RuFe3Si4 (R3) | mBJ (remark: doubtful: the gap is so narrow that the bands may be inverted) | hole conductivity effective mass (directional harmonic mean) 2.228 m_e
Al4AsP3 (P-43m) | PBE0@PBE | calculated minimum direct band gap 2.606 eV
Hf3TiNb2N6 (C2/m) | DFT (r2SCAN) | lattice constant a 13.73 Å | b lattice parameter 3.146 Å | c-axis length 6.288 Å | ρ 10.76 g/cm^3 | mean NN distance 2.187 Å | lattice angle β of the conventional cell 104.2 degrees
ScCu3Se3 (R-3), at 10 GPa | DFT (r2SCAN) | volumetric strain -10.44 %
Fe (Fm-3m) | SevenNet-l3i5 (machine-learned potential) | atomic volume 10.7 A^3/atom; vs experimental value: volume = 11.58 Å³/atom (diffraction)
CrCTe (Pmn21), -1% biaxial strain in the (010) plane | DFT (PBE) | density of states within about 0.2 eV of the Fermi energy 0.374 states/eV per atom | spin polarisation of the electronic states near the Fermi level 60.31 % | maximum spin magnetic moment on a single atom 2.339 μB | E_strain 2.516 meV per atom | mean biaxial stress (tension positive) -2.466 GPa
HfTiN2Cl2, sheet | DFT (PBE) (remark: doubtful) | E_vac − E_CBM 5.58 eV
TiNiSi (F-43m), -3.6% biaxial strain in the (110) plane | DFT-LDA | E_strain 46.69 meV per atom | mean biaxial stress (tension positive) -15.54 GPa